DFT-PBE gives orthorhombic BaPbSi₂O₆ (space group Amm2, No. 38) (remark: doubtful: it relaxed to a cell whose proportions differ from the given one's by over 8%) a reciprocal of the direction-averaged inverse hole effective mass of 1.103 m₀.
DFT-PBE gives monoclinic ordered Cd₀.₆₂₅Mg₀.₃₇₅Te (space group Cm, No. 8) a reciprocal of the direction-averaged inverse hole effective mass of 0.262 m₀.
DFT-PBE predicts that orthorhombic YScAl₂N₄ (space group Pmm2, No. 25) (-2% equibiaxial strain in (001)) (remark: doubtful) has an effective mass of electrons of 0.35 m₀.
PET-OMat-S (machine-learned potential) predicts that monoclinic ordered Mg₀.₂₅Cd₀.₂₅Zn₀.₅Te (space group Cm, No. 8) (+0.75% equibiaxial strain in (001)) has an E(ε) − E(0) of 0.665 meV atom⁻¹ and a mean in-plane normal stress in the tension-positive convention of 0.425 GPa.
Measurements on PtSi (Pnma) find a = 5.93 Å (oP8, on the paper's own axes) and a density of 12.394 g/cm³ (MnP type, X-ray density). DFT (r2SCAN) predicts that orthorhombic PtSi (space group Pnma) has a cell length a of 5.621 Å, a unit-cell parameter b of 3.613 Å, a cell length c of 5.946 Å, a crystallographic density Dx of 12.28 g cm⁻³, a mean nearest-neighbor separation of 2.418 Å and a d_min(Pt–first shell) of 2.418 Å.
DFT (r2SCAN) predicts that orthorhombic ordered Ta₀.₅Nb₀.₅P (space group Imm2, No. 44) has a maximum distance from Nb to its first-shell neighbors of 2.540 Å.
DFT-PBE predicts that t-HfO₂ (at a pressure of 10 GPa) has a ΔV/V0 of -4.856 %.
SevenNet-0 (machine-learned potential) gives tetragonal BaPbNb₂O₆ (space group P4/mmm, No. 123) a bulk modulus B0 of 162 GPa.
DFT-PBEsol predicts that matlockite (PbFCl) (space group P4/nmm) (at 4 GPa) has an effective mass of electrons of 0.39 m₀.
DFT (r2SCAN) gives Na6O2BrI (space group P4/mmm) a reciprocal of the direction-averaged inverse hole effective mass of 1.624 m₀.
In experiments on In0.5Al0.5N (alloy, wurtzite, P63mc), the optical gap is 2.56 eV (film, sputtered on sapphire, degenerate n-type 10^20-10^21 cm-3, Burstein-Moss shifted). GW (G0W0@PBE) gives tetragonal ordered In₀.₅Al₀.₅N (space group P4̄m2, No. 115) (constrained to the GaAlN₂ lattice) a calculated band gap of 2.97 eV.
MACE-MPA-0 (machine-learned potential) gives thiospinel CuTi₂S₄ (space group Fd3̄m, No. 227) (-1% equibiaxial strain in (001)) an E(ε) − E(0) of 1.197 meV atom⁻¹ and a mean in-plane normal stress in the tension-positive convention of -1.080 GPa.
DFT-PBE predicts that tetragonal TaNb₂Ru₉ (space group P4/mmm, No. 123) (uniaxial ε_[110] = -2.4%, ε⊥ = 0) has a mean nearest-neighbor separation of 2.686 Å, a d_min(Ta–first shell) of 2.686 Å and a maximum distance from Ta to its first-shell neighbors of 2.752 Å.
PBE+D3(BJ) predicts that tetragonal Ca₂H₂ClBr (space group P4mm, No. 99) (-3% equibiaxial strain in (001)) has an E(ε) − E(0) of 7.104 meV atom⁻¹ and a mean in-plane normal stress in the tension-positive convention of -2.196 GPa.
DFT (r2SCAN) gives ZrTi3Si3Ge (space group Pm) an enthalpy of formation of -0.77 eV/atom.
DFT-PBEsol gives tetragonal ordered Zr₀.₇₅Hf₀.₂₅O₂ (space group P4̄m2, No. 115) a crystallographic density Dx of 7.285 g cm⁻³, a mean nearest-neighbor separation of 2.072 Å, a cell length a of 3.578 Å, a cell length c of 10.33 Å and a Hf-site bond length averaged over the 4 nearest neighbours of 2.064 Å.
DFT-PBEsol gives Ge3SSe2 (space group I4/mmm) an enthalpy of formation of -0.24 eV/atom.
DFT-PBE predicts that rhombohedral ordered In₀.₄Ga₀.₄Al₀.₂As (space group R3m, No. 160) ((0001)-plane biaxial strain: +3%, cell clamped out of plane) has a calculated band gap of 0.00 eV.
Measurements on Ni4B3 (C2/c) find a = 6.428, b = 4.88, c = 7.819 Å (crystal structure refinement, on the paper's own axes). Measurements on unstrained Ni4B3 (monoclinic, C2/c) find a density of 7.43 g/cm³ (theoretical density). DFT (LDA) predicts that m-Ni₄B₃ (-1% equibiaxial strain in (001)) has a cell length a of 6.198 Å, a unit-cell parameter b of 4.741 Å, a cell length c of 7.779 Å, a crystallographic density Dx of 7.929 g cm⁻³, a mean nearest-neighbor separation of 1.953 Å and a d_min(Ni–first shell) of 2.026 Å.
DFT-PBEsol gives monoclinic Zn₂HfSnO₆ (space group P2₁/c, No. 14) a d_min(Sn–first shell) of 2.040 Å and a maximum distance from Sn to its first-shell neighbors of 2.121 Å.
DFT-PBEsol gives MgAl2CGe (space group P3m1) a near-Fermi-level density of states (DOS, window half-width ≈ 0.2 eV) of 0.208 states/eV per atom.
PET-OMat-S (machine-learned potential) predicts that tetragonal KCoO₂ (space group I4̄2d, No. 122) has a frequency of the lowest Γ-point optical mode (negative values denote imaginary frequencies) of -50.77 cm⁻¹.
Experimentally, CdS (F-43m) has a density of 4.82 g/cm³ (cubic) and a = 5.83 Å (zincblende, 300 K). DFT-PBE gives hawleyite (CdS) a crystallographic density Dx of 4.635 g cm⁻³, a mean nearest-neighbor separation of 2.562 Å, a cell length a of 5.916 Å and a Cd-site bond length averaged over the 4 nearest neighbours of 2.562 Å.
DFT (r2SCAN) gives TiMoNb3Ru5 (space group Pm) a near-Fermi-level density of states (DOS, window half-width ≈ 0.2 eV) of 0.622 states/eV per atom.
In the lab, Ti (P63/mmc) shows a shear modulus of 44.8 GPa (polycrystal, annealed), a Young's modulus of 115.7 GPa (293 K), a Poisson's ratio of 0.322 (300 K) and a transverse speed of sound of 3.125 km/s (polycrystal, 295 K). In the lab, Ti (hcp, P63/mmc) shows a longitudinal speed of sound of 6021 m/s, or 6.021 km/s (polycrystal). PET-OMat-S (machine-learned potential) predicts that face-centered cubic Ti has a G_VRH of 34.40 GPa, a polycrystalline Young's modulus (Hill) of 91.08 GPa, a total energy relative to the hexagonal close-packed (A3) phase of 46.26 meV atom⁻¹, a ν (Hill average) of 0.324, an isotropic aggregate VP of 5.349 km s⁻¹ and a transverse acoustic velocity vT in polycrystalline form of 2.731 km s⁻¹.
PET-OMAD-S (machine-learned potential) gives a sheet of HfPtSe2Te2 (+1.5% biaxial strain in its plane) an E(ε) − E(0) of 3.553 meV atom⁻¹ and an average in-plane stress (tensile positive) of 0.937 N/m.
DFT-PBEsol predicts that CuInW2O8 (space group P2) (+2% uniaxial strain along [001]) has a maximum distance from Cu to its first-shell neighbors of 2.310 Å.
LDA (VWN)+SOC gives cubic LiHgP (space group F4̄3m, No. 216) (+2% equibiaxial strain in (111)) (remark: doubtful: the gap is so narrow that the bands may be crossed or inverted) a calculated band gap of 0.02 eV.
DFT-PBE gives cubic perovskite KNiF₃ ((001)-plane biaxial strain: +3%, cell clamped out of plane) a magnetic moment per atom of 0.00 μ_B/atom.
Experimentally, Ni0.5Pt0.5 (alloy, Fm-3m) has an ordered moment of 0.28 μB (for Ni, magnetic diffuse neutron scattering). DFT-PBE predicts that hexagonal NiPt (space group P6̄m2, No. 187) has a near-Fermi-level density of states (DOS, window half-width ≈ 0.2 eV) of 1.774 states/eV per atom, an average vF of 2.460 10⁵ m/s, a spin polarization ratio near the Fermi energy of -75.72 % and a largest local magnetic moment (spin contribution) of 0.856 μB.
In experiments on FeS (P4/nmm), the volume is 16.98 Å³/atom (diffraction). PBE+D3(BJ) gives tetragonal FeS (space group P4/nmm, No. 129) a V/N of 15.4 Å3/atom.
Experimentally, Se (P3221) at ambient pressure has a volume of 27.10 Å³/atom (diffraction). r2SCAN+D3(BJ) predicts that trigonal Se (at a pressure of 1.5 GPa) has a V/N of 24.8 Å3/atom.